HoNi2B2C (I4/mmm): calculated and measured properties

C44. Calculations give 66.1 GPa with r²SCAN. Measurements give 60.2 GPa (77 K, ultrasonic phase method).

Net moment. Calculations give 0.744 μB/atom with HSE06, 0.58 μB/atom with PBEsol+SOC, 0.635 μB/atom with r²SCAN, 0.654 μB/atom with mBEEF and 0.607 μB/atom with PBEsol. In the lab it is 1.667 μB (saturation moment per atom, single crystal, in a saturating field, 2 K, SQUID magnetisation).

C11. Calculations give 306 GPa with r²SCAN. Measurements give 294.7 GPa (77 K, ultrasonic phase method).